Calculations on orthorhombic V2TiC in Cmmm, No. 65 with r²SCAN yield a calculated E_gap of 0.0 eV.

With r2SCAN+rVV10, we obtain for tetragonal Nd(HCO2)(SO4)·H2O in P41, No. 76 an atomic volume of 11 Å^3/atom. Measurements on Nd(HCO2)(SO4)·H2O (P41) find a volume of 10.94 Å³/atom (296 K, diffraction).

Calculations on Li2ThCl6 in P-31m with r²SCAN yield a frequency of the most intense infrared-active mode of 192 cm⁻¹, an integrated molar absorption coefficient of the strongest IR line of 1650 km/mol per formula unit, a total IR intensity per unit volume of 12.93 km/mol per Å³, an IR intensity ratio I_max/ΣI of 58 % and a highest zone-centre vibrational wavenumber excluding the longitudinal-optical (LO) shift of 297 cm⁻¹.

Calculations on tetragonal In2GeS in I-42d, No. 122 with G0W0 from HSE06 with spin-orbit coupling yield an E_inv (G0W0, negative for inverted bands) of 0.81 eV and a G0W0 class margin of 0.81 eV.